{"formula": "Zr6Sn2O", "sg": "Fm-3m", "xc": "DFT (PBEsol)", "remark": "without LO-TO splitting", "top optical phonon [cm-1]": 422}
{"formula": "griceite (lithium fluoride)", "xc": "HSE06 hybrid DFT", "lattice constant a [Å]": 4.011, "density [g/cm³]": 2.670, "mean distance to the nearest neighbour [Å]": 2.005, "mean distance from Li to its 6 nearest neighbours [Å]": 2.005, "experimental value": "a = 4.01 Å, density 2.601 g/cm³ (NaCl type)"}
{"formula": "LiBiS2", "sg": "R-3m", "xc": "WC", "volume [Å³/atom]": 28}
{"formula": "boron phosphide", "sg": "P-6m2", "xc": "rVV10", "theoretical smallest direct gap [eV]": 0.824, "experimental value": "BP (F-43m): smallest direct gap 4.25 eV (film, photo- and electroreflectance)"}